Simulation summary

[r2SCAN meta-GGA] Ni2NdSi2 [I4/mmm] (remark: 4f levels left out): theoretical bandgap = 0.00 eV
[GGA-PBEsol] Zr2CeC2N [P4/nmm]: theoretical bandgap = 0.00 eV
[GGA-PBEsol] BaNiC2 [P4/nmm]: theoretical bandgap = 0.22 eV
[r2SCAN meta-GGA] CoGa3B4O12 [R-3]: theoretical bandgap = 2.30 eV
[HSE06 hybrid DFT] SrAs [Immm]: theoretical bandgap = 0.41 eV
[r2SCAN meta-GGA] Cd4Ta3SbO14 [R-3m]: theoretical bandgap = 2.60 eV
[GW (G0W0 from r²SCAN)] WHoO4Cl [P4/nmm] (remark: 4f levels left out): theoretical bandgap = 7.03 eV
[HSE06 hybrid DFT] La2CaSiO6 [Cmc2_1]: theoretical bandgap = 5.57 eV
[HSEsol] OsSn11Li8Br32 [C2/m]: theoretical bandgap = 2.10 eV
[DD-RSH-CAM with spin-orbit coupling] Sr3Ga3Ge2TaO14 [P321]: theoretical bandgap = 7.15 eV
[HSE06 hybrid DFT] tin(II) tungstate [C2/c]: theoretical bandgap = 3.42 eV; vs experiment: SnWO4 (β, cubic, P213): band gap 2.6 eV
[HSE06 hybrid DFT] BeScAlO4 [Pnma]: theoretical bandgap = 6.71 eV
[r2SCAN meta-GGA] Ga39CdN40 [I-4]: theoretical bandgap = 0.00 eV
[HSE06 hybrid DFT] ZnBr2 [R-3m]: theoretical bandgap = 4.42 eV
[HSE06 hybrid DFT] AlHf6Ge13O42As [P-1]: theoretical bandgap = 5.48 eV
[an optimally tuned hybrid with spin-orbit coupling] TiSrBaO4 [Pnma]: theoretical bandgap = 3.96 eV
[r²SCAN+U] MnBe2Y2Si2O10 [P2_1/c]: theoretical bandgap = 3.57 eV
[HSE06 hybrid DFT] W4In3Se11 [P321]: theoretical bandgap = 1.52 eV
[HSE06 hybrid DFT] MgGe3Se6 [R3]: theoretical bandgap = 0.64 eV
[r2SCAN meta-GGA] TaHf2Si2 [P4/mbm]: theoretical bandgap = 0.00 eV
[HSE06 hybrid DFT] germanium(II) sulfide [I4_1/acd]: theoretical bandgap = 1.62 eV; vs experiment: GeS (orthorhombic layered alpha-GeS, Pnma): band gap 1.56 eV (300 K, optical absorption)
[HSE06 hybrid DFT] Ca3CdO4 [Pm-3m]: theoretical bandgap = 2.63 eV
[r²SCANh] CsRb11O12C12N12 [C2]: theoretical bandgap = 5.99 eV
[r2SCAN meta-GGA] Ir2CoTe3I3 [P4_2/mmc]: theoretical bandgap = 0.33 eV
[HSE06 hybrid DFT] La4O4Se3 [Amm2]: theoretical bandgap = 2.40 eV; vs experiment: optical gap 1.9 eV (roughly, at an unstated temperature, by diffuse reflectance)
[HSE06 hybrid DFT] PbSrTe2 [P4/mmm]: theoretical bandgap = 1.54 eV
[r2SCAN meta-GGA] Ga7CuGd8O24 [P2_1/c]: theoretical bandgap = 1.31 eV
[GGA-PBEsol] ZnReTa2 [Fm-3m]: theoretical bandgap = 0.00 eV
[HSE06 hybrid DFT] VAlAc2O6 [I4/mmm]: theoretical bandgap = 2.65 eV
[r²SCAN+rVV10] Mg7LiTe7Cl [P-4]: theoretical bandgap = 2.48 eV
[HSE06 hybrid DFT] CuScGe [P-62m]: theoretical bandgap = 0.00 eV
[HSE06 hybrid DFT] ReZn2As3O13 [P-3]: theoretical bandgap = 3.98 eV